Crystal, Space group, Case, measured, Method, Remark, Result
HfPt2Ni, P4/mmm, -, -, HSE, -, lowest zone-centre optic mode frequency (negative when imaginary) 106.1 cm^-1
Cs2NaTaSe4, I-42m, -, -, SCAN, -, harmonic average of the effective mass of holes over crystal directions 1.335 mₑ
orthorhombic Cs2P2SO5, "Imm2, no. 44", "+2% (001) biaxial strain, out-of-plane dimension fixed", -, HISS, -, computed VBM–CBM gap 6.24 eV
Ta3Cr, Immm, -, -, HSE, -, computed VBM–CBM gap 0.00 eV
tetragonal PoGa2Se4, "I4/m, no. 87", -, -, DFT-LDA, -, harmonic average of the effective mass of holes over crystal directions 0.634 mₑ; Voigt–Reuss–Hill shear modulus 21.92 GPa; Young's modulus (Voigt–Reuss–Hill average) 51.57 GPa; elastic stiffness c11 55.74 GPa; elastic stiffness c12 -1.58 GPa
trigonal Hf2TiS6, "P-3m1, no. 164", -, -, HSE06+D3(BJ), without LO-TO splitting, top zone-centre optical mode 384 cm^-1
gamma′-trinickel aluminide, -, +1.6% equibiaxial strain in (001), -, GGA-PBEsol, -, volume per atom 11.0 Å^3/atom
tetragonal CuHg2BS4, "I-4, no. 82", -0.75% uniaxial deformation along [100], -, PET-OMat-S (machine-learned potential), without LO-TO splitting, top zone-centre optical mode 587 cm^-1
Li2SiF6, P-31m, on the lattice of Li2TiF6, -, DFT-LDA, -, mean electronic dielectric constant ε_∞ 2.010; directionally averaged long-wavelength refractive index 1.418; extraordinary minus ordinary refractive index 0.006
rhombohedral Ru2Pt3, "R-3m, no. 166", "+2.4% (0001) biaxial strain, out-of-plane dimension fixed", -, GGA-PBEsol, without LO-TO splitting, top zone-centre optical mode 252 cm^-1
monoclinic antimony sulfoiodide (SbSI), "C2/m, no. 12", -, -, MACE-MPA-0+D3(BJ) (machine-learned potential), -, lowest zone-centre optic mode frequency (negative when imaginary) 51.47 cm^-1
AuCu2Zn, I-4m2, -, -, PET-OMat-S (machine-learned potential), -, elastic stiffness c44 39.70 GPa; VRH Poisson's ratio 0.394; polycrystalline longitudinal sound velocity 3.756 km s⁻¹; polycrystalline shear wave velocity 1.569 km s⁻¹; Debye temperature from elastic constants 219.3 K
tetragonal Zr4PtAg, "P4/mmm, no. 123", -, -, MS2, -, mean density of states in a window of roughly ±0.4 eV centred on E_F 0.625 states/eV per atom
rhombohedral CuGePAs, "R3m, no. 160", -, -, PET-OMat-S (machine-learned potential), -, heat of formation -0.01 eV/atom
monoclinic SrLaO4, "Cm, no. 8", +2.25% equibiaxial strain in (100), -, TPSS, "doubtful: the average over energy may be far from the value at the Fermi level itself, and can even change the other way", mean density of states in a window of roughly ±0.2 eV centred on E_F 1.143 states/eV per atom
tetragonal HfTiNbSn, "P4mm, no. 99", -, -, r²SCAN, -, a 3.515 Å; c-axis lattice parameter 6.317 Å; density 9.320 g/cm³; mean NN distance 2.904 Å
cubic CuSnBi, "F-43m, no. 216", -, -, rSCAN, -, heat of formation 0.16 eV/atom
Hf2ZrTe5Se, Cm, -, -, HSE06+D3(BJ), -, volume per atom 27.5 Å^3/atom
cubic ScPdAs, "F-43m, no. 216", -, -, WC, -, volume per atom 18.6 Å^3/atom
MoSi2-type Ti2Pd, -, "-4.5% (100) biaxial strain, out-of-plane dimension fixed", -, PET-OMat-S (machine-learned potential), without LO-TO splitting, top zone-centre optical mode 354 cm^-1
Sr2PdGa3, P-6m2, -, -, vdW-DF2, -, volume per atom 27.7 Å^3/atom
rhombohedral Cd4Zn3S5Te2, "R3m, no. 160", P = 3 GPa, -, Stillinger-Weber (force field), -, volume per atom 23.9 Å^3/atom
rhombohedral CdAlSbS, "R3m, no. 160", -, -, PET-OMAD-S (machine-learned potential), -, Voigt–Reuss–Hill shear modulus 21.03 GPa; Young's modulus (Voigt–Reuss–Hill average) 55.63 GPa; elastic stiffness c11 86.31 GPa; elastic stiffness c12 37.47 GPa; elastic stiffness c13 32.22 GPa; elastic stiffness c33 94.09 GPa
monoclinic NaLi3Cl2I2, "C2, no. 5", -, -, r2SCAN+D3(BJ), -, electron band mass 0.41 mₑ
monoclinic SrHfV2O8, "C2/m, no. 12", -0.75% uniaxial deformation along [001], -, GGA-PBEsol, -, "ΔE vs. the undeformed cell 0.224 meV per atom; σ (uniaxial, tension positive) -0.626 GPa"
CsRbCdZn2O4, Cm, -, -, TPSS, doubtful, harmonic average of the effective mass of holes over crystal directions 1.739 mₑ
trigonal ScInAl2O6, "P-3m1, no. 164", -, -, GGA-PBEsol, -, static dielectric constant κ 13.5
trigonal Zr2PtS6, "P-3m1, no. 164", +3% uniaxial deformation along [1-100], -, HSE06+D3, -, volume per atom 21.9 Å^3/atom
hexagonal zinc telluride (ZnTe), "P63mc, no. 186", P = 4 GPa, ZnTe (F-43m) at ambient pressure: volume = 28.22 Å³/atom (diffraction), GGA-PBEsol, -, volume per atom 26.1 Å^3/atom
tetragonal Cu5ZnSe, "P4/mmm, no. 123", fixed Ni5ZnSe cell, -, r²SCAN, -, mean density of states in a window of roughly ±0.2 eV centred on E_F 0.252 states/eV per atom
tetragonal Mg2CdZnO4, "P-4m2, no. 115", P = 4 GPa, -, GW (G0W0@r2SCAN), -, computed direct band gap 3.350 eV
orthorhombic VWIr2, "Cmmm, no. 65", -, -, optB86b-vdW, -, volume per atom 14.4 Å^3/atom